Simulation summary

1. K<sub>2</sub>PdCl<sub>4</sub> (space group P4/mmm, No. 123): GGA-PBEsol (remark: without LO-TO splitting) highest-frequency Γ mode without LO–TO splitting 335 cm⁻¹; vs experimental value: highest zone-centre phonon = 332 cm⁻¹ (powder, far-infrared spectrum)
2. KSmSe2 (space group R-3m), at 1 GPa: SCAN+rVV10 average volume per atom 29 Å³/atom
3. HfSnSe<sub>2</sub>Te<sub>2</sub> (space group P-3m1, No. 164): HSE12s near-Fermi-level density of states (DOS, window half-width ≈ 0.2 eV) 0.118 states/eV per atom
4. YPd5Ga (space group P4/mmm): HSE calculated E<sub>g</sub> 0.0 eV
5. Zr2AlC MAX phase (space group P63/mmc): r²SCAN ab-plane electron-phonon resistivity at 300 K 16.84 μΩ-cm, c-axis electron-phonon resistivity at 300 K 76.84 μΩ-cm, dimensionless electron–phonon coupling λ<sub>el</sub>-ph 0.296, electronic MFP λ<sub>e</sub> (T = 300 K) 8.692 nm
6. Ta2WO8 (space group Cm): GGA-PBEsol heat of formation -2.6 eV atom⁻¹
7. BaTaNbO<sub>6</sub> (space group Cm, No. 8): r²SCAN static relative permittivity 15
8. PbMgSnSe<sub>3</sub> (space group Imm2, No. 44): r²SCAN calculated density 6.235 g/cm3, average distance from each atom to its closest neighbor 2.836 Å, a-axis lattice constant 4.123 Å, b 5.991 Å, unit-cell edge length c 12.66 Å, average distance from the Se site to its 6 nearest neighbors 2.971 Å
9. ReRh<sub>2</sub> (space group Immm, No. 71): MACE-MPA-0 (machine-learned potential) (remark: without LO-TO splitting) highest-frequency Γ mode without LO–TO splitting 192 cm⁻¹
10. CaMgGe (space group P4/nmm, No. 129): GGA-PBEsol average volume per atom 23 Å³/atom
11. Cs<sub>2</sub>SrSn<sub>2</sub>Se<sub>4</sub> (space group C2/m, No. 12): TASK electron effective mass 0.44 m_e
12. Pd<sub>5</sub>Hg (space group C2/m, No. 12): HISS near-Fermi-level density of states (DOS, window half-width ≈ 0.4 eV) 0.720 states/eV per atom
13. Hg<sub>3</sub>STe<sub>2</sub> (space group Imm2, No. 44): PET-MAD-S 1.6 (machine-learned potential) lowest optical phonon frequency at Γ (imaginary shown as negative) 19.01 cm⁻¹
14. BaPd (space group R-3m, No. 166): r²SCAN (remark: without LO-TO splitting) highest-frequency Γ mode without LO–TO splitting 168 cm⁻¹
15. RhCu<sub>2</sub>Ga (space group P4/mmm, No. 123), +2% [110] uniaxial strain: SevenNet-0 (machine-learned potential) (remark: without LO-TO splitting) highest-frequency Γ mode without LO–TO splitting 222 cm⁻¹
16. NaScH<sub>4</sub> (space group Cmcm, No. 63): LDA (remark: doubtful: it relaxed to a cell whose proportions differ from the given one's by over 8%) electron effective mass 0.74 m_e
17. KNaSe6At2 (space group R3): GGA-PBEsol direction-averaged hole mass m<sub>h</sub> (harmonic mean) 0.620 m_e, single-crystal elastic constant C11 14.08 GPa, single-crystal elastic constant C12 12.20 GPa, single-crystal elastic constant C13 4.68 GPa, single-crystal elastic constant C33 5.26 GPa
18. TaCo2Al (space group Fm-3m), -1.5% biaxial strain in the (001) plane: HSE (remark: without LO-TO splitting) highest-frequency Γ mode without LO–TO splitting 333 cm⁻¹
19. Zr2Mo (space group C2/m): LDA (VWN) near-Fermi-level density of states (DOS, window half-width ≈ 0.2 eV) 1.381 states/eV per atom, mean magnitude of the group velocity on the Fermi surface 3.223 10⁵ m/s
20. rhombohedral KNbO<sub>3</sub> (space group R3m, No. 160), +0.5% isotropic strain within the (10-10) plane: r²SCAN unit-cell edge length c 7.017 Å, calculated density 4.571 g/cm3, average distance from each atom to its closest neighbor 2.064 Å, minimum first-shell distance around O 1.881 Å, maximum distance from O to its first-shell neighbors 2.175 Å, out-of-plane strain ε<sub>⊥</sub> for the (10-10) orientation -0.455 %; vs experimental value: unstrained KNbO3 (orthorhombic, Amm2): density = 4.617 g/cm³
21. Nb3Co (space group Fm-3m): LDA B<sub>0</sub> 214 GPa
22. CaMnF6 (space group R-3), -1.5% uniaxial strain along [0001]: HSE lowest optical phonon frequency at Γ (imaginary shown as negative) 53.72 cm⁻¹
23. GeSi7C2 (space group R3m), -2% biaxial strain in the (0001) plane: r²SCAN average volume per atom 16 Å³/atom
24. InScO2 (space group R-3m): HSE near-Fermi-level density of states (DOS, window half-width ≈ 0.2 eV) 0.175 states/eV per atom, mean magnitude of the group velocity on the Fermi surface 3.785 10⁵ m/s